[r2SCAN+U] Li5Al3Mo2O10 [Cmc21]: E_f = -2.60 eV atom⁻¹
[r2SCAN] CsNiPO4 [P-1]: E_f = -2.06 eV atom⁻¹
[rev-vdW-DF2] SrPbTe2 [R-3m]: E_f = -1.07 eV atom⁻¹
[r2SCAN+rVV10] Tl2Pb2Se3 [R-3m], spin-paired calculation: E_f = -0.56 eV atom⁻¹
[r2SCAN+D4] As2O3 [C2]: E_f = -1.28 eV atom⁻¹; vs lab value: As2O3 (phase not stated): formation enthalpy -656.8 kJ/mol
[r2SCAN] SrI2 [Pnma]: E_f = -1.92 eV atom⁻¹; vs lab value: SrI2 (Pbca): formation enthalpy -562 kJ/mol, or -1.94 eV/atom (quoted from a thermochemical compilation)
[r2SCAN] LiScTl [P-6m2]: E_f = -0.32 eV atom⁻¹
[r2SCAN] KLuCr2O8 [I-4]: E_f = -2.31 eV atom⁻¹
[r2SCAN] Ti6InPb [Fm-3m], no spin: E_f = -0.12 eV atom⁻¹
[r2SCAN] kesterite Cu2ZnSnS4: E_f = -0.58 eV atom⁻¹; vs lab value: formation enthalpy -467.6 kJ/mol
[r2SCAN+U] SrCaMn2O6 [I-42m]: E_f = -2.51 eV atom⁻¹
[r2SCAN] Zn(OH)2·H2O [Pc]: E_f = -1.16 eV atom⁻¹
[r2SCAN] MnAlSi [P4/mmm], spin-paired calculation: E_f = -0.22 eV atom⁻¹
[PBE] ThSe2 [Pnma]: E_f = -1.74 eV atom⁻¹
[PBE] MoCrCo2B6 [Amm2], spin-paired calculation: E_f = -0.37 eV atom⁻¹
[r2SCAN+rVV10] PbMnI4 [P2/m]: E_f = -0.75 eV atom⁻¹
[r2SCAN+U+rVV10] ScTi4Cl10 [P1]: E_f = -1.94 eV atom⁻¹
[r2SCAN+D4] B4H4S6 [P-1]: E_f = -0.33 eV atom⁻¹
[r2SCAN] W8Re3C6 [P-3m1]: E_f = -0.01 eV atom⁻¹
[PBE] ZnHfF6 [R-3]: E_f = -3.23 eV atom⁻¹
[PBE] LiBaSrAlO4 [Cmc21]: E_f = -2.63 eV atom⁻¹
[r2SCAN+U] VOCl2 [Ama2]: E_f = -1.74 eV atom⁻¹; vs lab value: VOCl2 (Immm): formation enthalpy -165 kcal/mol (298 K)
[r2SCAN+U] Magnéli phase V5O9 [P-1]: E_f = -2.50 eV atom⁻¹; vs lab value: formation enthalpy -3380.4 kJ/mol (298 K)
[r2SCAN] Hf3Zr2Ir13Pd2 [P4/mmm]: E_f = -0.82 eV atom⁻¹
[r2SCAN] W5Ge2B [I4/mcm]: E_f = 0.12 eV atom⁻¹
[LDA] HgTe [F-43m]: E_f = -0.13 eV atom⁻¹; vs lab value: formation enthalpy -33.89 kJ/mol, or -0.1756 eV/atom
[PBE] Ta2MoB2 [P4/mbm]: E_f = -0.71 eV atom⁻¹
[r2SCAN+U] BeTi2O3 [Amm2], spin-paired calculation: E_f = -2.41 eV atom⁻¹
[r2SCAN] Rb2LiCrI6 [P-3m1]: E_f = -1.22 eV atom⁻¹
[r2SCAN] Zn2P2S6 [C2/m]: E_f = -0.52 eV atom⁻¹
[r2SCAN] Mo4CP3 [P63/mmc]: E_f = -0.45 eV atom⁻¹
[r2SCAN] YMn4Ag3 [P4/mmm]: E_f = -0.06 eV atom⁻¹